La3PtO7 (space group Cmcm)
functional: r2SCAN
atomic volume: 14.5 A^3/atom

Na$_2$Ho$_2$B$_2$TeO$_{10}$ (space group P2$_1$/c)
functional: r2SCAN
atomic volume: 11.9 A^3/atom
measured: volume 12.03 Å³/atom (293 K, diffraction)